Computed values

[SCAN] TiMnO3 (#161): magnetic moment = 0.0 μB/atom
[DFT (r2SCAN)] ordered AlP0.75As0.25 (#6): hole mass (harmonic mean over directions) = 0.421 m_e, shear modulus (Hill average) = 48.98 GPa, Young's modulus (Hill average) = 123.7 GPa, Poisson's ratio (Hill average) = 0.263, Vickers hardness (empirical estimate) = 7.395 GPa
[rev-vdW-DF2] brucite (MgH2O2), strained +4.5% in shear between [0001] and [1-100] (remark: doubtful): lowest optical phonon at the zone centre (negative if imaginary) = 209.5 cm⁻¹
[rev-vdW-DF2] ZrSnSSe3 (P3m1), +2.4% biaxial strain in the (0001) plane: electron effective mass = 0.44 m_e
[optB88-vdW] RuPbO3 (#221): magnetic moment = 0.3 μB/atom
[PBE+U] MgFe3Cr8O16 (P-4m2): largest spin moment on one atom = 3.700 μB
[SCAN] AlGaIn2N4 (#156), (11-20) in-plane biaxial strain of +1.5%: energy relative to the unstrained cell = 5.554 meV/atom, mean in-plane stress, positive in tension = 4.697 GPa
[DFT (PBEsol)] SnCs2I6 double perovskite, [001] axis strained uniaxially by -2%: volume = 43 Å³/atom [experiment: unstrained SnCs2I6 (Fm-3m): volume = 43.67 Å³/atom (293 K, diffraction)]